{"formula": "ZnN2F2", "sg": "C2/m", "case": "at 0.5 GPa", "xc": "r2SCANh", "calculated band gap [eV]": 6.67}
{"formula": "tetragonal LaCoCd5", "sg": "P4/mmm, #123", "xc": "WC", "calculated band gap [eV]": 0.00}
{"formula": "HgSnSbBi", "sg": "R3m", "xc": "PBEsol", "formation energy [eV per atom]": 0.13}
{"formula": "tetragonal NbMoSi4", "sg": "P4/mmm, #123", "xc": "HSE06", "lowest optical phonon at the zone centre (negative if imaginary) [cm⁻¹]": 192.3}
{"formula": "LaGaSe2", "sg": "P21", "case": "+3% biaxial strain in the (001) plane", "xc": "HSE06", "calculated band gap [eV]": 1.11}
{"formula": "AgGaSe2O8", "sg": "C2/m", "xc": "r2SCAN+D4", "formation energy [eV per atom]": -0.94}
{"formula": "ZrSc5C3", "sg": "Cm", "xc": "HSE06", "formation energy [eV per atom]": -0.64}
{"formula": "KGaSi", "sg": "P63/mmc", "xc": "rSCAN", "formation energy [eV per atom]": -0.16}
{"formula": "tetragonal RbAuC2", "sg": "P4/mmm, #123", "xc": "evGW0@r2SCAN", "calculated band gap [eV]": 3.88}
{"formula": "tetragonal YLuPBiO8", "sg": "I-4m2, #119", "xc": "r²SCAN", "volume [Å³ per atom]": 13.6}
{"formula": "cubic MgZrIrCu", "sg": "F-43m, #216", "xc": "PBEsol", "bulk modulus [GPa]": 148}
{"formula": "monoclinic InGaAs2", "sg": "Cm, #8", "case": "ε_biax = +1.5% in the (001) plane", "xc": "r²SCAN", "volume [Å³ per atom]": 26.0}
{"formula": "ScNiRh2B2", "sg": "Cccm", "xc": "PET-OMat-S (machine-learned potential)", "bulk modulus [GPa]": 209}
{"formula": "orthorhombic In5Sn", "sg": "Cmmm, #65", "xc": "r²SCAN", "remark": "doubtful", "density of states within about 0.2 eV of the Fermi level [states/eV per atom]": 0.411}
{"formula": "trigonal Ti2PtAl3", "sg": "P3m1, #156", "xc": "r²SCAN", "volume [Å³ per atom]": 16.2}
{"formula": "CdGeN2", "sg": "I-42d", "xc": "PBEsol on HSE06 bands + SOC", "electron mobility at 300 K (mean over directions) [cm²/(V s)]": 857.9, "electron mobility at 300 K (in the basal plane) [cm²/(V s)]": 880.8, "electron mobility at 300 K (along c) [cm²/(V s)]": 812.2, "hole mobility at 300 K (mean over directions) [cm²/(V s)]": 27.76, "hole mobility at 300 K (in the basal plane) [cm²/(V s)]": 25.02}
{"formula": "rhombohedral Sn3S2SeTe3", "sg": "R3, #146", "xc": "r2SCAN+rVV10", "formation energy [eV per atom]": -0.27}
{"formula": "WRu3", "sg": "P63/mmc", "xc": "r2SCAN+SOC", "calculated band gap [eV]": 0.00}
{"formula": "rhombohedral K3AgC4N4", "sg": "R3c, #161", "xc": "r²SCAN", "formation energy [eV per atom]": -0.27}
{"formula": "monoclinic CuBi2MnO6", "sg": "C2/m, #12", "xc": "HSE06", "remark": "not the ground state", "mean electron effective mass [electron masses]": 0.66}
{"formula": "Mg2Zn3S2SeTe2", "sg": "Cm", "xc": "r²SCAN", "static dielectric constant": 8.8}
{"formula": "Li3N", "sg": "Pm-3m", "xc": "MS-PBEl", "volume [Å³ per atom]": 14.6, "measured": "Li3N (P6/mmm): volume 11.36 Å³/atom (diffraction)"}
{"formula": "Li4BaBi2", "sg": "R-3m", "xc": "PBEsol", "remark": "without LO-TO splitting", "highest zone-center phonon frequency [cm⁻¹]": 357}
{"formula": "SrMg7O8", "sg": "P3m1", "xc": "BEEF-vdW", "lowest optical phonon at the zone centre (negative if imaginary) [cm⁻¹]": 108.0}